DFT results

Crystal  Symmetry  System  experimental value  Theory  Remark  Calculated band-gap energy [eV]
chalcopyrite MgSiN2  -  -  MgSiN2 (Pna21): band gap = 5.6 eV (X-ray emission and absorption)  HSE06 hybrid DFT  -  4.7
BaSrIr4Ge4  Cmmm  keeping the SrCaIr4Ge4 lattice  -  HISS  -  0.0
Bi2O2S  P-3m1  +1% (0001) biaxial strain  -  HSE06 hybrid DFT  -  2.4
rhombohedral Al4C3  R-3m  -1% (10-10) biaxial strain  unstrained Al4C3 (R-3m): band gap = 2.3 eV (single crystal, optical absorption)  DD-r²SCANH  -  2.3
LuBiV2O8  I-4m2  -  -  r2SCAN meta-GGA  -  2.9
KTlPb2Br6  R3  -  -  B3PW91  -  3.6
As5P3  P3m1  -  -  HSE06+D3(BJ)  -  0.0
W8NbMo  P-1  -3% (001) biaxial strain  -  r²SCAN+SOC  -  0.0
MgCdZnO3  P-3m1  -  -  HSE06 hybrid DFT  -  2.7
MoPt2Cu  P4/mmm  -  -  HSE12s  -  0.0
CaTe3  Aea2  -  -  r2SCAN meta-GGA  doubtful: the gap is so narrow that the bands may be crossed or inverted  0.1
BeGaAlSe4  I-4  -1.6% (001) biaxial strain  -  B3LYP+SOC  -  2.9
Cs3AuI2  I4/mmm  -  -  HSE06 hybrid DFT  -  3.4
ZrNb2N3  P-6m2  -  -  r²SCAN+SOC  -  0.0
BeHgSi2P4  I-4  -  -  HSE06 hybrid DFT  -  1.9
2H-SnS2  -  under uniaxial strain of +1.6% in the [11-20] direction  unstrained SnS2 (P-3m1): band gap = 2.14 eV (300 K, optical absorption)  TASK  -  2.0
Lu2Sn  P6_3/mmc  -  -  DFT (PBEsol)  -  0.0
Be2Zn3S4Se  I-4m2  applied [100]–[001] shear of +1.2%  -  MVS  -  3.6
Zr2N2Te  P6_3/mmc  +2% (0001) biaxial strain  -  HSE06 hybrid DFT  -  0.0
ordered MgSe0.4Te0.6  I-4m2  -  -  HSE06 hybrid DFT  -  3.0
Zr2SSeTe2  P3m1  -3% (0001) biaxial strain  -  HSE06 hybrid DFT  -  0.0
V3Te  Pm-3n  -  -  r2SCAN meta-GGA  -  0.0
SrCa2Si  P4/mmm  -  -  DFT (PBEsol)  -  0.0
Ca3SrTa2O9  P63/m  -  -  r2SCAN meta-GGA  -  5.2
ZrNbMoIr  F-43m  -  -  SCAN  -  0.0
CaY3Pt4Zn2  C2  -  -  HSE06 hybrid DFT  -  0.0
CuHg2AlS4  I-4  -  -  B3PW91  -  1.6
BaSrSn2Te4  P2/m  -  -  DFT (PBEsol)  -  1.1
rhombohedral MoS2  -  applied [1-100]–[0001] shear of +2.4%  -  HSE06+D3  -  1.6
YInS3  Pnma  -  -  WC  -  1.6
monoclinic Y2O3  C2/m  -  Y2O3 (Ia-3): band gap = 5.6 eV (approximate)  HSE06 hybrid DFT  -  5.6
ilmenite-type ZnSiO3  -  -  -  HSEsol  -  5.9